First-principles data

ZnScZr₂ (P4mm, #99) was studied in DFT (LDA), where its atomic volume equals 19.5 Å3/atom.

Within DFT (LDA), In₃Ga₂AsSb₄ (R3m, #160) ([0001] axis strained uniaxially by -2.25%) is found to have an atomic volume of 29.8 Å3/atom.

Within DFT-r2SCAN, Ca2AuO2Br (R-3m) (-4.5% biaxial strain in the (0001) plane) is found to have an atomic volume of 18.7 Å3/atom.

spinel MgIn₂Se₄ was studied in DFT-PBEsol, where its atomic volume equals 25.7 Å3/atom.

ZnSnF6 (R-3) was studied in PET-OMat-S (machine-learned potential), where its atomic volume equals 14.6 Å3/atom. Experimentally, it has a volume of 13.55 Å³/atom (diffraction).

Rh10SnPb (C2/m) was studied in DFT-r2SCAN, where its atomic volume equals 14.9 Å3/atom.

Within PET-OMat-S (machine-learned potential), LiHgSBr (P3m1, #156) is found to have an atomic volume of 26.9 Å3/atom.

CoSn₂ (Fm3̄m, #225) (under biaxial strain of +0.5% in the (001) plane) was studied in r2SCAN+rVV10+SOC, where its atomic volume equals 19.1 Å3/atom. When unstrained CoSn2 (I4/mcm) is measured, the volume is 18.42 Å³/atom (diffraction).

Within DFT-HSE06, CoCuAg₈ (Cmmm, #65) (remark: not the ground state) is found to have an atomic volume of 16.7 Å3/atom.

Al₂WO₆ (P3̄1m, #162) (2.5 GPa) was studied in PET-MAD-S 1.6 (machine-learned potential), where its atomic volume equals 9.2 Å3/atom.

Within DFT-PBEsol, Na₂Li₄AcScP₄ (C2/m, #12) is found to have an atomic volume of 17.9 Å3/atom.

Within r2SCAN+rVV10, AlScO₃ (P2₁/m, #11) is found to have an atomic volume of 10.6 Å3/atom. Experimentally, AlScO3 (Pnma) has a volume of 9.30 Å³/atom (293 K, diffraction).

Within MS-PBEl, Nb₂TiMo (F4̄3m, #216) is found to have an atomic volume of 16.8 Å3/atom.

Within r2SCAN-L, ordered In₀.₅Ga₀.₅N (R3m, #160) is found to have an atomic volume of 13.6 Å3/atom.

In₂Al₄N₃P₃ (Cm, #8) was studied in DFT-PBEsol, where its atomic volume equals 16.5 Å3/atom.

LuCo₂Ge₂ (I4/mmm, #139) was studied in HSEsol, where its atomic volume equals 14.6 Å3/atom.

Within SG4, orthorhombic SrCuO₂ is found to have an atomic volume of 14.1 Å3/atom.

Within DFT-r2SCAN, Al₃BSbAs₃ (Amm2, #38) is found to have an atomic volume of 21.9 Å3/atom.

Within AM05, CrB (Cmcm) is found to have an atomic volume of 8.1 Å3/atom. As measured, it has a volume of 8.50 Å³/atom (diffraction).

Within DFT-HSE06, TiNb₂Mo₃ (Amm2, #38) is found to have an atomic volume of 16.3 Å3/atom.

Within r2SCAN+rVV10, H₂Pb₂SOI₂ (Cm, #8) is found to have an atomic volume of 24.6 Å3/atom.

Within rVV10, HfZrPtSe₆ (P3m1, #156) (under biaxial strain of +0.5% in the (0001) plane) is found to have an atomic volume of 24.9 Å3/atom.

Within DFT-PBEsol, Ca₆InGaO₂ (Fm3̄m, #225) is found to have an atomic volume of 21.8 Å3/atom.

ordered MnS₀.₄Te₀.₆ (R3m, #160) was studied in DFT-r2SCAN (remark: not the ground state), where its atomic volume equals 28.1 Å3/atom.

Within PET-OMAD-S (machine-learned potential), B2 TiAl (Pm-3m) is found to have an atomic volume of 15.6 Å3/atom.

NiAs-type AlAs (P6₃/mmc, #194) was studied in MACE-MPA-0 (machine-learned potential), where its atomic volume equals 18.6 Å3/atom. Experimentally, AlAs (F-43m) has a volume of 22.67 Å³/atom (diffraction).

Within DFT-PBEsol, LaAu₄ (I4/mmm, #139) is found to have an atomic volume of 20.9 Å3/atom.

Within DFT-r2SCAN, MnAg₃S₄ (I4̄2m, #121) is found to have an atomic volume of 21.6 Å3/atom.

PbCd₄Se₅ (Imm2, #44) was studied in PET-MAD-S 1.6 (machine-learned potential), where its atomic volume equals 30.8 Å3/atom.

Within B1WC, Na₂Mg₂Si₂O₇ (P3̄1m, #162) is found to have an atomic volume of 10.6 Å3/atom.

Within SCAN, RbCsSe (P4/nmm) is found to have an atomic volume of 42.7 Å3/atom.

Within DFT (LDA), Sc₆SnSiO₂ (Fm3̄m, #225) is found to have an atomic volume of 15.8 Å3/atom.